Calculated properties

We ran PBEsol+DMFT on trigonal Ni$_2$Cu$_7$Sn$_3$ (space group #156) and found that its largest long-lived d-shell local moment in the paramagnetic state is 0.045 Bohr magnetons, its highest instantaneous on-site magnetic moment of the d electrons is 0.917 Bohr magnetons and its quasiparticle mass renormalisation is 1.102.

When trigonal Sr$_3$PbHf$_2$O$_9$ (space group #164) is calculated with HSE06 hybrid DFT, the computed band gap is 4.76 eV.

When V8MnAu2Al (space group Pmmm) is calculated with DFT (PBE), the ΔH$_f$ is -0.08 eV/atom.

We ran optB88-vdW on rhombohedral C$_4$Cl$_3$CoO$_4$Ge (space group #146) (at 2 GPa) (remark: doubtful: the cell isn't fully relaxed) and found that its orientationally averaged effective hole mass (harmonic average) is 5.338 m_e.

When monoclinic Y$_4$SeTe$_5$ (space group #12) (+2.4% biaxial strain in the (010) plane) is calculated with HSE06 hybrid DFT, the computed band gap is 0.41 eV.

When triclinic C$_{10}$H$_7$N$_3$ (space group #2) (+2.4% biaxial strain in the (010) plane, other dimensions held) is calculated with HSE06+D3(BJ), the computed band gap is 3.10 eV.

When Li9BiSb2 (space group Immm) (+1.5% biaxial strain in the (001) plane, other dimensions held) is calculated with evGW@r2SCAN, the computed minimum vertical band gap is 1.405 eV.

When monoclinic Zn$_4$SbP$_3$Cl$_4$ (space group #8) is calculated with PET-OMAD-S+D3(BJ) (machine-learned potential) (remark: without LO-TO splitting), the highest Γ-point phonon frequency is 469 1/cm.

When GaCl3 (C2/m) is measured, the volume is 29.31 Å³/atom (diffraction). We ran r2SCAN+rVV10 on triclinic GaCl$_3$ (space group #2) and found that its atomic volume is 28.0 Å^3/atom.

Measurements on unstrained ZnSe (F-43m) find a hole mass of 0.6 m_e (density-of-states). Measurements on unstrained ZnSe (wurtzite, P63mc) find a band gap of 2.8 eV. When wurtzite ZnSe (-1.5% uniaxial strain along [1-100]) is calculated with HISS, the computed minimum vertical band gap is 2.869 eV, the orientationally averaged effective hole mass (harmonic average) is 0.386 m_e, the strain-induced change in total energy is 1.367 meV/atom and the uniaxial stress (tension positive) is -1.280 GPa.

When Ni2GeSi (space group P4/nmm) is calculated with WC, the computed band gap is 0.00 eV.

We ran DFT (PBEsol) on Sc2ZrTiCo4 (space group P4/mmm) (+1.2% biaxial strain in the (100) plane) and found that its DOS within ~0.2 eV of E$_F$ is 0.645 states/eV per atom, its spin polarisation in the vicinity of the Fermi level is 23.78 %, its maximum site-projected spin moment is 0.724 Bohr magnetons, its strain-induced change in total energy is 2.802 meV/atom and its mean in-plane stress (negative in compression) is 2.669 GPa.

When tetragonal Sc$_3$Au$_2$Hg (space group #123) is calculated with DFT (PBEsol), the frequency of the lowest Γ-point optical mode (negative values denote imaginary frequencies) is 49.74 1/cm.

We ran DFT (PBEsol) on monoclinic CoAu$_6$In$_2$ (space group #12) and found that its DOS within ~0.2 eV of E$_F$ is 0.670 states/eV per atom, its spin polarisation in the vicinity of the Fermi level is -47.65 % and its maximum site-projected spin moment is 1.384 Bohr magnetons.

We ran PET-MAD-S 1.6+D3(BJ) (machine-learned potential) on monoclinic C$_{18}$H$_{10}$Br$_2$N$_2$O$_4$ (space group #14) (remark: doubtful: the cell's symmetry or starting geometry may have kept it from a lower structure; without LO-TO splitting) and found that its highest Γ-point phonon frequency is 3194 1/cm.

We ran DFT-LDA on orthorhombic FePtPd$_3$Ir$_3$ (space group #25) (spins parallel) and found that its atomic volume is 13.8 Å^3/atom.